formula; space group; measured; method; result
CuSc2As (010) surface; Cmcm; -; r²SCAN; surface energy γ 0.8 J/m^2
Ga3Fe5C; P63/mcm; -; r²SCAN; net magnetization 0.0 μB per atom
TaMgCsO4; I-4; -; r²SCAN; formation energy per atom -2.8 eV/atom
As2O5; P21/c; As2O5 (amorphous): formation enthalpy = -925 kJ/mol, or -1.37 eV/atom (298.15 K); r²SCAN; formation energy per atom -1.1 eV/atom
B4As3S4; P-3; -; G₀W₀@r2SCAN (with r2SCAN's spin-orbit coupling added); "minimum vertical band gap from one-shot GW with spin-orbit coupling 1.85 eV; calculated energy of the minimum direct gap above Eg in G₀W₀ with SO coupling 0.09 eV"
RuHf6Sb2; P-62m; -; r²SCAN; formation energy per atom -0.5 eV/atom
Hg2Rh5RuTi7; I4mm; -; r²SCAN; "elastic shear modulus 48 GPa; Young's modulus E 130 GPa"
ScGaB2O6; R-3; -; r²SCAN; "elastic shear modulus 100 GPa; Young's modulus E 257 GPa"
ordered In0.2Al0.8N; P21; In0.2Al0.8N (alloy, P63mc): band gap = 4.24 eV (film, along c, 300 K, spectroscopic ellipsometry); HSE; calculated energy gap 4.2 eV
B1 lead(II) selenide; -; volume = 28.45 Å³/atom (120 K, diffraction); r2SCAN+rVV10; cell volume per atom 29 Å3/atom
IrTi3O; Cmcm; -; r²SCAN; bulk modulus 207 GPa
AlAg2LaTe4; I-42m; -; r²SCAN; net magnetization 0.0 μB per atom
Mg9W12O2H2S24I4Cl12; P3; -; r²SCAN; "crystal density 4.56 g/cm3; E_coh 4.62 eV/atom"
RhLuO3; R-3; -; r²SCAN; bulk modulus 192 GPa
HfZnN2; C2/m; -; r²SCAN; cell volume per atom 12 Å3/atom
Mg3ZnO4; P63/mmc; -; HSE06 with spin-orbit coupling where it matters, at 300 K; density of states effective mass for electrons mde with the HSE06 hybrid functional 0.34 m_0
YGe3; Cmcm; -; r²SCAN; "crystal density 6.16 g/cm3; decomposition energy ΔEd (compound minus competing phases) 43 meV/atom; E_coh 4.41 eV/atom; D(EF) 0.30 per eV per atom"
Dy5MoB6O18; P-1; -; r²SCAN; cell volume per atom 12 Å3/atom
VScC; C2/m; -; r²SCAN; "maximum atomic magnetic moment μ_max 0.53 μB; saturation magnetisation μ_0M_s 0.00 T; magnitude of the spin polarisation of the Fermi-level density of states 0.00 %; energy by which FM order is favored over the best competing order -7 meV per magnetic atom"
ordered Mg0.5Zn0.5Rh2Te; P4mm; -; r²SCAN; bulk modulus 37 GPa
SrLa22ThOTe47; P1; -; r²SCAN; cell volume per atom 33 Å3/atom
KThPt4; F-43m; -; r²SCAN; formation energy per atom -0.8 eV/atom
Al2Cu3Y; P6/mmm; -; r²SCAN; cell volume per atom 16 Å3/atom
HfULu2O8; I-4m2; -; HSE; formation energy per atom -3.5 eV/atom